First-principles data

[r²SCAN+rVV10] TeSe3O (P1): static relative permittivity ε_r screening a point charge = 18.0
[the study of a defect in HSE06 (with r²SCAN's lattice and size correction)] Mg6Se5S (C2/m), Fe_Mg: donor level below the CBM (HSE06) = 2.30 eV, deepest defect transition level measured from the nearer of the VBM and CBM (HSE06) = 0.48 eV
[DFT-r2SCAN] Rh: mean E_vac for a set of vacancies = 1.78 eV
[r²SCAN+U] zinc-blende CoO (F-43m), (110) surface: energy of adsorption of H2O at a metal or metalloid ion site = -1.19 eV, energy of adsorption of CO at a metal or metalloid ion site = -0.97 eV, adsorption energy difference (CO minus H2O) at a metal or metalloid cation site = 0.22 eV
[PBE0] Sr3Mg8Sc(PO4)8 (P3) (remark: the magnetic order is undecided): magnetization M = 0.02 μB/atom
[r²SCAN+U] ZrV3O9 (Cc), (010) surface: E_surf = 0.97 J m⁻²
[a hybrid's calculation of manganese's light (HSE06 ΔSCF on r²SCAN+U's structure, scaled to measurement)] LiCd2GaS4 (Pmn21): Mn²⁺ emission energy = 2.174 eV
[DFT-r2SCAN] Ir2GaB (Cmcm): V/N = 12.4 Å3/atom